## Ca2Sr2Sb2S (space group I4/mmm), lattice fixed to that of Sr2Ca2Sb2Se
TPSSh results
calculated band gap: 1.30 eV

## Y4CNS2 (space group P2/m)
HSE06 results
calculated band gap: 0.00 eV

## Pt3Ta (space group Pm-3m), (110) in-plane biaxial strain of -1%
HSE06 results
calculated band gap: 0.00 eV

## Na2O (space group Fd-3m)
optB88-vdW results
calculated band gap: 1.14 eV

## C20H28Se4 (space group P-1)
DD-PBE0 results
calculated band gap: 3.16 eV

## Mn2Al3Ga3 (space group P2/m)
HSE06 results
calculated band gap: 0.00 eV

## C5H5BO4 (space group P2_1/c), (001) in-plane biaxial strain of -2.4%
DD-RSH-CAM results
calculated band gap: 5.02 eV

## C6Cl8O4 (space group P-1)
r2SCAN+rVV10 results
calculated band gap: 2.69 eV

## GaRu3Ge2 (space group P6_3/mmc)
HSEsol results
calculated band gap: 0.00 eV

## AlNi4Y2Si3 (space group P-4m2)
vdW-DF-C09 results
calculated band gap: 0.00 eV

## AlAgMgSe3 (space group Cm)
evGW0@r2SCAN results
calculated band gap: 2.31 eV

## CoAg4 (space group Ibam), -0.75% uniaxial strain parallel to [100]
MS1 results
calculated band gap: 0.00 eV

## Pd4W3V5 (space group Imm2)
HISS results
calculated band gap: 0.00 eV

## Cd6MnTe7 (space group R3m)
r2SCAN results
calculated band gap: 0.92 eV

## Pb2Zn3Se3Te2 (space group R3m), at 1 GPa
SOGGA results
calculated band gap: 0.44 eV

## V4Ti3Nb2 (space group P-3m1), (0001) in-plane biaxial strain of -1%
HISS results
calculated band gap: 0.00 eV

## Hf2S2SeTe (space group P2_1/m)
AM05 results
calculated band gap: 0.00 eV

## tetragonal CuSrO2, P = 4 GPa
HSE06 results
calculated band gap: 0.00 eV
measured: CuSrO2 (phase not stated) at ambient pressure: optical gap = 1.8 eV (charge-transfer gap)

## TiK2Br4I2 (space group C2/m)
BEEF-vdW results
calculated band gap: 1.28 eV

## AuIrF6 (space group R-3)
LC-ωPBE results
remark: doubtful
calculated band gap: 6.51 eV

## Sn3Np (space group P4/mmm), (100) in-plane biaxial strain of +1.5%
HISS results
calculated band gap: 0.00 eV
measured: unstrained Sn3Np (Pm-3m): band gap = 0 eV (a metal, no gap)

## InLa2Te (space group R-3m)
PBEsol results
calculated band gap: 0.00 eV

## Al5InP2As4 (space group P3m1), -1% uniaxial strain along [1-100]
DD-r2SCANH results
calculated band gap: 1.48 eV

## TaV2C2 (space group C2/c), lattice fixed to that of Zr2TaC2
PBEsol results
calculated band gap: 0.00 eV